{"formula": "monoclinic AuRbCl4", "sg": "C2/c", "case": "lattice parameters and atomic positions from r2SCAN+rVV10", "xc": "HISS", "calculated minimum vertical gap between the valence and conduction bands [eV]": 3.83}
{"formula": "Bi2CdS4", "sg": "C2/m", "case": "on the r2SCAN+rVV10 structure", "xc": "B3LYP", "calculated minimum vertical gap between the valence and conduction bands [eV]": 2.53}
{"formula": "hexagonal MnBaO3", "sg": "P63mc", "case": "structure from r2SCAN with a Hubbard U correction", "xc": "HSE06", "calculated minimum vertical gap between the valence and conduction bands [eV]": 3.88}
{"formula": "orthorhombic VKO3", "sg": "Pbcm", "observed": "band gap = 3.1 eV (powder, 295 K, diffuse reflectance)", "xc": "HSEsol", "calculated minimum vertical gap between the valence and conduction bands [eV]": 4.82}
{"formula": "tetragonal Zn3P2", "observed": "band gap = 1.5 eV", "xc": "HSE06", "calculated minimum vertical gap between the valence and conduction bands [eV]": 1.15}
{"formula": "BSb", "sg": "F-43m", "case": "on the r2SCAN structure", "xc": "QSGW", "calculated minimum vertical gap between the valence and conduction bands [eV]": 3.48}
{"formula": "tetragonal Ti2Na2As2O", "sg": "I4/mmm", "xc": "revPBE", "calculated minimum vertical gap between the valence and conduction bands [eV]": 0.18}
{"formula": "TaCl4", "sg": "C2/m", "xc": "r2SCAN+D3", "calculated minimum vertical gap between the valence and conduction bands [eV]": 1.43}
{"formula": "RbCuZrSe3", "sg": "Cmcm", "observed": "band gap = 0.95 eV (diffuse reflectance)", "xc": "revPBE", "calculated minimum vertical gap between the valence and conduction bands [eV]": 0.33}
{"formula": "cubic SnMg2", "observed": "smallest direct gap = 1.2 eV", "xc": "OFR2", "calculated minimum vertical gap between the valence and conduction bands [eV]": 1.85}
{"formula": "orthorhombic BaH2", "sg": "Pnma", "xc": "HSEsol", "calculated minimum vertical gap between the valence and conduction bands [eV]": 4.25}
{"formula": "antifluorite K2Te", "case": "lattice parameters and atomic positions from r2SCAN+rVV10", "xc": "PBE0", "calculated minimum vertical gap between the valence and conduction bands [eV]": 3.71}